silver lithium molybdenum oxide (Ag<sub>2</sub>Li<sub>2</sub>MoO<sub>4</sub>) (C2/m, #12) by r²SCAN -> formation energy from the elements -1.4 eV atom⁻¹
barium silver zinc antimonide (BaAg<sub>2</sub>ZnSb) (Imm2, #44) by mBEEF -> N(E) within ~0.2 eV of E<sub>F</sub> 0.290 states/eV per atom
CoPSe (P2<sub>1</sub>/c, #14) by HSEsol -> calculated E<sub>g</sub> 0.8 eV
layered perovskite MoSr<sub>2</sub>O<sub>4</sub> (I4/mmm, #139) by DFT-LDA (remark: doubtful: it includes the strain energy of another functional's geometry) -> formation energy from the elements -3.0 eV atom⁻¹
Ga<sub>7</sub>As<sub>6</sub>Sb (R3m, #160), +1% biaxial strain in the (0001) plane by BEEF-vdW -> total energy per atom referenced to zero strain 1.764 meV atom⁻¹, ⟨σ<sub>∥</sub>⟩ (tension positive) 1.236 GPa
Y<sub>8</sub>C<sub>2</sub>BiP<sub>3</sub> (Amm2, #38) by HSE -> calculated E<sub>g</sub> 0.0 eV
MnReIr<sub>8</sub> intermetallic (P4/m, #83), spins up-up-down by AM05 -> net spin moment 0.1 μB per atom
NbCu<sub>2</sub>CoAl<sub>2</sub> intermetallic (Pmma, #51), +1% uniaxial strain along [010] by r²SCAN+rVV10 -> calculated E<sub>g</sub> 0.0 eV
Ti<sub>4</sub>B<sub>2</sub>SnPb (P2/m, #10) by GGA-PBEsol -> N(E) within ~0.2 eV of E<sub>F</sub> 0.357 states/eV per atom, G<sub>VRH</sub> 73.70 GPa, E<sub>Hill</sub> 182.5 GPa, ν (Hill average) 0.238, polycrystalline longitudinal sound velocity 5.533 km/s, transverse wave speed c<sub>T</sub> in a polycrystalline solid 3.244 km/s
Ca5Bi2O2 (P4/mmm) by HSE -> cell volume per atom 24 Å³/atom
Ga<sub>7</sub>P<sub>6</sub>Sb (R3m, #160), on the lattice of In7P6Sb by r²SCAN -> average nearest-neighbor distance 2.549 Å, average Ga-site bond length (4 nearest neighbors) 2.599 Å
D022 Ni<sub>3</sub>Nb by SOGGA11 -> formation energy from the elements -0.3 eV atom⁻¹ [measured: Ni3Nb (Pmmn): formation enthalpy = -127.2 kJ/mol (powder, calorimetry)]
GaIn<sub>2</sub>PSb<sub>2</sub> (I-4m2, #119) by MACE-MPA-0 (machine-learned potential) -> K<sub>0</sub> 50 GPa
sodium barium tantalum oxide (NaBa<sub>4</sub>Ta<sub>3</sub>O<sub>12</sub>) (Im-3m, #229) by GGA-PBEsol -> cell volume per atom 14 Å³/atom
chalcopyrite AlCuSe<sub>2</sub>, +3% biaxial strain in the (100) plane, other dimensions held by GGA-PBEsol -> calculated E<sub>g</sub> 0.6 eV [measured: unstrained AlCuSe2 (chalcopyrite, I-42d): band gap = 2.7 eV (direct)]
UCoAl<sub>4</sub> intermetallic (P-62m, #189), +3% uniaxial strain along [0001], other dimensions held by r²SCAN (remark: doubtful) -> N(E) within ~0.4 eV of E<sub>F</sub> 0.609 states/eV per atom, spin polarisation of the electronic states near the Fermi level 29.69 %, maximum site-projected spin moment 2.060 Bohr magnetons, total energy per atom referenced to zero strain 8.962 meV atom⁻¹, σ (uniaxial, tension positive) 5.701 GPa